DFT results

compound  space group  functional  result  experimental value
Na2YRhO4  P2/m  r2SCAN meta-GGA  volume 12 A^3/atom  -
Ga₂PoS₄  I4/m, no. 87  r2SCAN shifted to the HSE06 gap  long-wavelength refractive index 2.58; ion-clamped dielectric constant 6.67; index of refraction n for 589 nm light 2.78; birefringence Δn at long wavelengths 0.379; birefringence at 589 nm 0.516; direct absorption onset at α = 1 μm⁻¹ 2.97 eV  -
Ba-In-Bi compound Ba₂In₂Bi₃  C2/m, no. 12  r2SCAN+rVV10  Ba 5p PDOS per atom integrated over occupied states 6.0; centroid of the occupied Ba 5p PDOS (E_F = 0) -14.21 eV; In 5s PDOS per atom integrated over occupied states 1.4; centroid of the occupied In 5s PDOS (E_F = 0) -5.18 eV; In 5p PDOS per atom integrated over occupied states 1.8; Bi 6s PDOS per atom integrated over occupied states 1.7  -
LaFePoO₆  P3̄1c, no. 163  r2SCAN+U shifted to the HSE06 gap  ordinary refractive index at 589 nm 2.20; n (E ∥ c, λ = 589 nm) 2.09  -
NbP₂Se₆  P1, no. 1  r2SCAN+rVV10  E_hull 41 meV atom⁻¹; crystal binding energy relative to isolated atoms 3.70 eV per atom; mass density 4.52 g/cm3  -
cubic perovskite cesium cadmium bromide  Pm3̄m, no. 221  HSE06 hybrid DFT  calculated E_gap 1.9 eV  CsCdBr3 (P63/mmc): optical gap = 4.1 eV (experimental value quoted from earlier work)
Pr4Si3S12  R3c  r2SCAN meta-GGA  E_form -1.7 eV per atom  -
Cr₂PaMoO₈ (chromium protactinium molybdenum oxide)  C2, no. 5  r2SCAN+U  nearest-neighbour Cr–O distance 1.95 angstrom; nearest-neighbour Mo–O distance 1.95 angstrom; nearest-neighbour Pa–O distance 2.10 angstrom  -